Calculated properties

- Sc2Au4ZnGa (space group P4/mmm), on the lattice of Sc2Rh4ZnGa: MS0 electronic DOS in a window of about ±0.2 eV centered on the Fermi energy 0.384 states/eV per atom
- PdNiGa2 (space group P4/mmm): HISS electronic DOS in a window of about ±0.2 eV centered on the Fermi energy 0.267 states/eV per atom, Fermi-surface average of vF 10.12 10⁵ m/s
- Ag4 Ca1 P2 (space group Cmmm), biaxially strained by -0.8% in the (001) plane: MS-B86bl electronic DOS in a window of about ±0.2 eV centered on the Fermi energy 0.246 states/eV per atom
- Sc2 Se1 Te1 (space group P-6m2), +4.5% strain applied along the [0001] axis: DFT-LDA electronic DOS in a window of about ±0.2 eV centered on the Fermi energy 0.847 states/eV per atom, Fermi-surface average of vF 2.973 10⁵ m/s, stress along the uniaxial loading direction (positive for tension) 3.288 GPa
- Rh1 Ta5 (space group P4/mmm), biaxially strained by -2% in the (001) plane: HSE12 electronic DOS in a window of about ±0.2 eV centered on the Fermi energy 0.545 states/eV per atom, average of the two in-plane principal stresses (tension taken as positive) -6.261 GPa
- In1 Pt2 Sc1 (space group P4/mmm): HSE electronic DOS in a window of about ±0.2 eV centered on the Fermi energy 0.321 states/eV per atom, modulus of rigidity (Hill average) 55.04 GPa, isotropic Young's modulus in the Voigt–Reuss–Hill (VRH) scheme 147.5 GPa, elastic stiffness coefficient c11 198.2 GPa, elastic stiffness coefficient c12 151.9 GPa, elastic stiffness coefficient c13 108.8 GPa
- In4PSb3 (space group Amm2), on the lattice of Ga4PSb3: GGA-PBEsol (remark: doubtful: the cells may differ in a second way, such as a distortion that only some of them made, so their differences needn't come from the stated change) electronic DOS in a window of about ±0.2 eV centered on the Fermi energy 0.032 states/eV per atom
- La6Cu3Ni (space group Amm2), +0.5% uniaxial strain along [010]: HSE (remark: doubtful) electronic DOS in a window of about ±0.2 eV centered on the Fermi energy 0.801 states/eV per atom
- Ga1 Mn1 Si1 (space group I4/mmm), biaxially strained by +1% in the (001) plane: HSE electronic DOS in a window of about ±0.2 eV centered on the Fermi energy 0.201 states/eV per atom, strain energy per atom 2.886 meV per atom, average of the two in-plane principal stresses (tension taken as positive) 3.467 GPa
- As3 S1 Sc4 (space group Cmmm): GGA-PBEsol electronic DOS in a window of about ±0.2 eV centered on the Fermi energy 0.233 states/eV per atom, modulus of rigidity (Hill average) 63.21 GPa, isotropic Young's modulus in the Voigt–Reuss–Hill (VRH) scheme 155.5 GPa, Poisson's ratio (Hill) 0.230, polycrystalline longitudinal sound velocity 6.168 km s⁻¹, S-wave velocity of the polycrystalline material 3.653 km s⁻¹
- L12 TiIr3 (space group Pm-3m), +2% biaxial strain in the (001) plane: rev-vdW-DF2 electronic DOS in a window of about ±0.2 eV centered on the Fermi energy 0.682 states/eV per atom, Fermi-surface average of vF 4.916 10⁵ m/s, strain energy per atom 15.76 meV per atom, average of the two in-plane principal stresses (tension taken as positive) 8.769 GPa
- Y2ScAg3 (space group P4/mmm), on the lattice of Y2ScCu3: r2SCAN+SOC electronic DOS in a window of about ±0.2 eV centered on the Fermi energy 0.570 states/eV per atom
- Nb4 Ta3 (space group I4/mmm), biaxially strained by -0.8% in the (001) plane: HISS+SOC electronic DOS in a window of about ±0.2 eV centered on the Fermi energy 1.115 states/eV per atom, strain energy per atom 1.814 meV per atom, average of the two in-plane principal stresses (tension taken as positive) -1.911 GPa
- La1 Mg1 Ni2 (space group R-3m): GGA-PBEsol electronic DOS in a window of about ±0.2 eV centered on the Fermi energy 0.635 states/eV per atom, Fermi-surface average of vF 3.501 10⁵ m/s, modulus of rigidity (Hill average) 28.46 GPa, isotropic Young's modulus in the Voigt–Reuss–Hill (VRH) scheme 74.87 GPa, elastic stiffness coefficient c11 112.2 GPa, elastic stiffness coefficient c12 55.37 GPa
- As2 Mo1 (space group C2/m): DFT-LDA electronic DOS in a window of about ±0.2 eV centered on the Fermi energy 0.375 states/eV per atom
- hcp Rh (space group P6_3/mmc), under 12 GPa pressure: GGA-PBEsol electronic DOS in a window of about ±0.2 eV centered on the Fermi energy 1.524 states/eV per atom, orientationally averaged unscreened plasma frequency 8.797 eV, Drude plasma frequency for light polarized in the basal plane 8.231 eV, c-axis unscreened plasma energy 9.831 eV, direction-averaged resistivity scaling figure of merit (ρ0λ) 3.574 10⁻¹⁶ Ω m², (ρλ)_ab 4.412 10⁻¹⁶ Ω m² [experiment: Rh (Fm-3m): product of resistivity and mean free path = 4.5 10⁻¹⁶ Ω m² (film, by Fuchs' model, Fuchs-Sondheimer fit of resistivity against thickness); Rh (Fm-3m) at ambient pressure: plasma energy = 5.19 eV (from infrared Drude fit, optical)]
- B2 Ni1 Ti2 (space group P4/mbm), in the Ti2RuB2 lattice: r²SCAN electronic DOS in a window of about ±0.2 eV centered on the Fermi energy 0.827 states/eV per atom
- Au2 In2 Sb1 (space group P-3m1), -3% strain applied along the [11-20] axis: r2SCAN+D4 electronic DOS in a window of about ±0.2 eV centered on the Fermi energy 0.375 states/eV per atom
- Cd1 P1 Pt5 (space group P4/mmm), in the MgPt5P lattice: HSEsol electronic DOS in a window of about ±0.2 eV centered on the Fermi energy 0.313 states/eV per atom
- Ge3 Pt4 Si1 (space group Pmm2), in the Sn4SiGe3 lattice: HSE electronic DOS in a window of about ±0.2 eV centered on the Fermi energy 0.535 states/eV per atom
- Ca5 Pd1 (space group P-62m): GGA-PBEsol electronic DOS in a window of about ±0.2 eV centered on the Fermi energy 0.859 states/eV per atom
- Ni3 Sn4 (space group C2/m), shear strain of +2.4% between the [010] and [100] directions: BLYP electronic DOS in a window of about ±0.2 eV centered on the Fermi energy 0.425 states/eV per atom
- W4CuAl3 (space group P3m1): r²SCAN electronic DOS in a window of about ±0.2 eV centered on the Fermi energy 0.536 states/eV per atom
- Ga3PSb2 (space group P3m1), at 2 GPa: r2SCAN+D3(BJ) electronic DOS in a window of about ±0.2 eV centered on the Fermi energy 0.028 states/eV per atom
- Ba2 O6 Ta1 Zr1 (space group P4/mmm): r2SCAN+D3(BJ) electronic DOS in a window of about ±0.2 eV centered on the Fermi energy 0.219 states/eV per atom
- Pd2 Sc1 Zn2 (space group C2/m): GGA-PBEsol electronic DOS in a window of about ±0.2 eV centered on the Fermi energy 0.407 states/eV per atom, orientationally averaged unscreened plasma frequency 4.474 eV, direction-averaged resistivity scaling figure of merit (ρ0λ) 14.52 10⁻¹⁶ Ω m²
- Mo1 Ta3 (space group P2/m): DFT-LDA electronic DOS in a window of about ±0.2 eV centered on the Fermi energy 1.004 states/eV per atom, Fermi-surface average of vF 4.834 10⁵ m/s
- Ca1 Fe2 Si2 (space group I4/mmm): SCAN+rVV10 electronic DOS in a window of about ±0.2 eV centered on the Fermi energy 0.407 states/eV per atom, electron spin polarization in an energy window around EF 48.78 %, largest local magnetic moment (spin contribution) 2.156 μB
- Mg2ZnTe3 (space group P-3m1): WC electronic DOS in a window of about ±0.2 eV centered on the Fermi energy 0.257 states/eV per atom
- Al1 Ca1 Sb1 (space group I4/mmm): GGA-PBEsol electronic DOS in a window of about ±0.2 eV centered on the Fermi energy 0.471 states/eV per atom, elastic stiffness coefficient c11 62.68 GPa, elastic stiffness coefficient c12 60.09 GPa, elastic stiffness coefficient c13 21.37 GPa, elastic stiffness coefficient c33 89.70 GPa, elastic stiffness coefficient c44 17.77 GPa
- WNbC2 (space group Pmm2): DFT-LDA electronic DOS in a window of about ±0.2 eV centered on the Fermi energy 0.610 states/eV per atom, Fermi-surface average of vF 3.725 10⁵ m/s
- N2 Ti3 (space group R-3c): HSE12 electronic DOS in a window of about ±0.2 eV centered on the Fermi energy 0.266 states/eV per atom